Computed values

r2SCAN run on LiSbF6 (R-3) finished: computed bandgap = 6.25 eV
r2SCAN+D4 run on Ge2TeSe (Pmc21) finished: net magnetization = 0.00 μB/atom
r2SCAN run on MnNiAs (P-62m) finished: formation energy = -0.40 eV/atom
r2SCAN run on MgLu3C (Pm-3m) finished: elastic shear modulus = 58 GPa, E-modulus = 140 GPa
r2SCAN run on Ir2ScB2 (Fddd) finished: mass per unit volume = 10.86 g/cm3, cohesive energy of the solid = 6.85 eV/atom, density of states at the Fermi level = 0.51 per eV per atom
HSE06 run on NiP2 (I4/mmm) finished: computed direct band gap = 1.26 eV; vs experiment: NiP2 (C2/c): band gap = 0.73 eV (optical absorption edge at room temperature)
r2SCAN run on SnNb3S6 (R-3m) finished: volume per atom = 20.5 Å³/atom
r2SCAN+U+rVV10 run on RuCoNaCl6 (P312) finished: net magnetization = 0.00 μB/atom
HSEsol run on AgBiSnSe3 (P3m1) finished: volume per atom = 24.8 Å³/atom
r2SCAN+U run on cubic double perovskite MoMnSr2O6 (Fm-3m) finished: computed bandgap = 1.00 eV
AFQMC on cohesion (with the RPA's size correction) run on rock-salt AgBr (Fm-3m) finished: AFQMC atomization energy per atom = 2.64 eV/atom, ratio of the correlation contribution to the total cohesive energy = 43 %; vs experiment: cohesive energy = 496.8 kJ/mol (enthalpy of atomisation at 298 K)
r2SCAN run on NaCu3S2 (C2/m) finished: electronic dielectric constant = 8.05
the RPA on the volume (on PBEsol's orbitals) run on RbCsAt2 (R-3m) finished: equilibrium volume V0 within the random phase approximation (RPA) = 56.09 Å³/atom
PBE run on AlO2H (I212121) finished: formation energy = -2.14 eV/atom; vs experiment: AlO2H (boehmite, Cmcm): formation enthalpy = -1000 kJ/mol (298 K)
HSE06 run on stannite SnCdCu2S4 finished: computed bandgap = 1.09 eV; vs experiment: band gap = 1.4 eV (tetragonal)
r2SCAN run on InYRa2O5 (P4/nmm) finished: net magnetization = 0.00 μB/atom
diffusion Monte Carlo on cohesion (with LDA's fixed nodes, against r2SCAN) run on AlSbO4 (P2/c) finished: change in cohesive energy on going from DFT to diffusion QMC = 0.09 eV/atom
PBE run on L10 PtMn finished: largest atom-resolved magnetic moment = 3.68 μ_B, μ_0M_s = 0.00 T, magnitude of the spin polarization at the Fermi level = 0.0 %, magnetic energy difference ΔE = E_other − EFM (lowest-energy other order) = -310 meV per magnetic atom; vs experiment: ordered moment = 4.3 μB (for Mn, neutron diffraction)
r2SCAN+U run on ReMnAc2O6 (Fm-3m) finished: mass per unit volume = 9.74 g/cm3, formation energy with respect to competing phases = 125 meV/atom
r2SCAN+U run on OsFeO4 (P21/c) finished: volume per atom = 10.7 Å³/atom
r2SCAN run on Fe2GeSe5 (C2) finished: computed bandgap = 0.73 eV
r2SCAN run on AlNi4Mn2Mg (P4/mmm) (remark: the magnetic order is undecided) finished: largest atom-resolved magnetic moment = 3.73 μ_B, μ_0M_s = 0.00 T, magnitude of the spin polarization at the Fermi level = 0.0 %, magnetic energy difference ΔE = E_other − EFM (lowest-energy other order) = -1 meV per magnetic atom
HSE06 run on YNaCl4 (P2/m) finished: computed direct band gap = 5.50 eV
the RPA on the volume (on PBEsol's orbitals) run on SrLaTcN4 (P21) finished: equilibrium volume V0 within the random phase approximation (RPA) = 17.14 Å³/atom